Calculated properties

| Compound | Space group | Case | Functional | Remark | Result | lab value |
|---|---|---|---|---|---|---|
| Ti-Pd-Au compound TiPdAu2 | Pmmn | (100)-oriented surface, 7.0 Å thick layer | r2SCAN | - | average DOS within approximately ±0.2 eV of the Fermi level 0.809 states/eV per atom | - |
| Sc-Au compound ScAu | - | (110) thin film, ≈14 Å thick, Sc → Li substitution at the outermost Sc sites | PBEsol | - | average DOS within approximately ±0.2 eV of the Fermi level 0.608 states/eV per atom | - |
| MnGe (manganese monogermanide) | P6/mmm | - | r2SCAN | - | average DOS within approximately ±0.2 eV of the Fermi level 0.312 states/eV per atom; spin polarization ratio near the Fermi energy -28.06 %; maximum spin magnetic moment on a single atom 2.471 Bohr magnetons | MnGe (P213): ordered moment = 1.81 μB (for Mn, in a model of a helix of constant moment, at 1.8 K, by neutron diffraction, on a powder) |
| NbVMo3 | Cmcm | - | BEEF-vdW | - | average DOS within approximately ±0.2 eV of the Fermi level 0.570 states/eV per atom | - |
| Ti-Ta-Nb-Mo compound TiTaNbMo6 | Fmm2 | (110)-oriented surface, 8.6 Å thick layer | HSE12s | - | average DOS within approximately ±0.2 eV of the Fermi level 0.618 states/eV per atom | - |
| Sr-Au-Zn compound SrAu2Zn2 | P4/nmm | (100)-oriented surface, 4.5 Å thick layer | r2SCAN | doubtful: the k-mesh, or the interpolation on it, may be too coarse | average DOS within approximately ±0.2 eV of the Fermi level 0.347 states/eV per atom | - |
| V-Mo compound VMo3 | - | (010) thin film, ~9 Å slab cut parallel to {110} of the cubic parent structure, with Ti occupying the outermost V sites | r2SCAN | doubtful | average DOS within approximately ±0.2 eV of the Fermi level 0.855 states/eV per atom | - |
| OsTlOCl4 | C2/m | sheet, 1 layer | mBEEF | doubtful | average DOS within approximately ±0.2 eV of the Fermi level 0.473 states/eV per atom | - |
| LaNiCuSi2 (lanthanum nickel copper silicide) | I-4m2 | (100)-oriented surface, 4.1 Å thick layer | AM05 | doubtful | average DOS within approximately ±0.2 eV of the Fermi level 0.635 states/eV per atom | - |
| Ca-Pt-Au compound Ca4PtAu | C2/c | (001)-oriented surface, 10.9 Å thick layer | vdW-DF3-opt2 | - | average DOS within approximately ±0.2 eV of the Fermi level 0.649 states/eV per atom | - |
| Ca3Ir2B | C2/c | (100) surface, 9.0 Å film | MVS | - | average DOS within approximately ±0.2 eV of the Fermi level 0.523 states/eV per atom | - |
| Ni-Ag-Al compound NiAgAl3 | R3m | (11-20)-oriented surface, 7.1 Å thick layer | LDA | doubtful | average DOS within approximately ±0.2 eV of the Fermi level 0.495 states/eV per atom | - |
| PtAs (platinum arsenide) | P63/mmc | (10-10)-oriented surface, 6.7 Å thick layer | EV93 | - | average DOS within approximately ±0.2 eV of the Fermi level 0.632 states/eV per atom | - |
| Fe-Pt-Pd compound Fe4Pt2Pd3 | C2/m | (100)-oriented surface, 4.0 Å thick layer | r2SCAN | - | average DOS within approximately ±0.2 eV of the Fermi level 0.667 states/eV per atom; spin polarization ratio near the Fermi energy -51.61 %; maximum spin magnetic moment on a single atom 3.435 Bohr magnetons | - |
| Mg4CuGa | C2/c | (001) surface, 9.5 Å film | r2SCAN+SOC | - | average DOS within approximately ±0.2 eV of the Fermi level 0.404 states/eV per atom | - |
| TiV6Mo5 | Cmmm | (010) surface, 19.4 Å film | vdW-DF3-opt2 | - | average DOS within approximately ±0.2 eV of the Fermi level 1.099 states/eV per atom | - |